| compound | space group | case | method | remark | calculated band gap [eV] | expt. |
|---|---|---|---|---|---|---|
| Nb10Se3O | Amm2, no. 38 | - | HSE06+D3(BJ) | - | 0.00 | - |
| cadmium metagermanate (CdGeO3) | C2/c, no. 15 | - | HSE | - | 3.32 | - |
| Y-Sc-Au-Ag compound YScAuAg | F-43m, no. 216 | (110) slab, 9.8 Å thick layer | r²SCAN+D3(BJ)-ATM | - | 0.00 | - |
| SnIn2TeO8(100) | Cmmm, no. 65 | 10.0 Å thick layer | HISS+SOC | doubtful: the gap is so narrow that the bands may be crossed or inverted | 0.12 | - |
| lapieite (NiCuSbS3) | - | - | GGA-PBEsol | - | 0.25 | - |
| MgYNiCu | F-43m | (110) surface, 6.9 Å film | LDA | - | 0.00 | - |
| Ca5As4P4 | C2/m | (010) surface, 18.1 Å film | HISS | - | 2.14 | - |
| MgLaCuP2 (magnesium lanthanum copper phosphide) | P3m1, no. 156 | (11-20) slab, 8.2 Å thick layer | GGA-PBEsol | - | 0.74 | - |
| Ba4SiCl4 | C2/m, no. 12 | - | HSE | - | 0.87 | - |
| Fe6ZrGe4 (iron zirconium germanide) | R-3m, no. 166 | (0001) slab, 19.7 Å thick layer | r²SCAN+rVV10 | not the ground state | 0.00 | - |
| CuAuIn4 | I422 | - | HSE | - | 0.00 | - |
| CaPdNiP2 (calcium palladium nickel phosphide) | I-4m2, no. 119 | (100) slab, 6.0 Å thick layer | PBEsol+DMFT | - | 0.00 | - |
| La2CoSi (lanthanum cobalt silicide) | R3m, no. 160 | (11-20) slab, 8.1 Å thick layer | HISS | - | 0.00 | - |
| Ti-Bi compound Ti2Bi | I4/mmm, no. 139 | (100) slab, 10.2 Å thick layer | HISS | - | 0.00 | - |
| Mo4S5Se2Te | Pm, no. 6 | atomically thin sheet, 3 layers thick | SCAN+rVV10 | - | 0.64 | - |
| ScRhAs (scandium rhodium arsenide) | P-62m, no. 189 | (10-10) slab, 5.7 Å thick layer | r²SCAN | - | 0.00 | - |
| α-triniobium octabromide | - | atomically thin sheet, 2 layers thick | r²SCAN+D3(BJ) | - | 0.00 | bulk Nb3Br8 (layer-dimerized low-temperature phase, R-3m): optical gap = 0.37 eV (single crystal, FTIR transmission spectroscopy) |
| Sr-Pd-Bi compound SrPd5Bi2 | - | film, in (001) orientation,, thickness ≈ 12 Å, indices referred to the ordered cell, As substituted for the outermost Bi | HSE | - | 0.00 | - |
| Mg-Cu compound Mg5Cu | P-62m, no. 189 | (10-10) slab, 18.4 Å thick layer | HSE | - | 0.00 | - |
| KBaSb (potassium barium antimonide) | F-43m, no. 216 | - | HISS | - | 1.96 | - |
| FrLuS2 (francium lutetium sulfide) | R-3m, no. 166 | - | r²SCAN | - | 2.42 | - |
| CeCu2In | Fm-3m | - | r²SCAN | - | 0.00 | band gap = 0 eV (cubic Heusler type, a metal, no gap) |
| Zr3TiSe8 (zirconium titanium selenide) | R-3m, no. 166 | atomically thin sheet, 1-layer-thick film | HSE06+D3 | - | 0.81 | - |
| Hf-Cu-Zn compound Hf4CuZn | P4/mcc, no. 124 | - | HSE | - | 0.00 | - |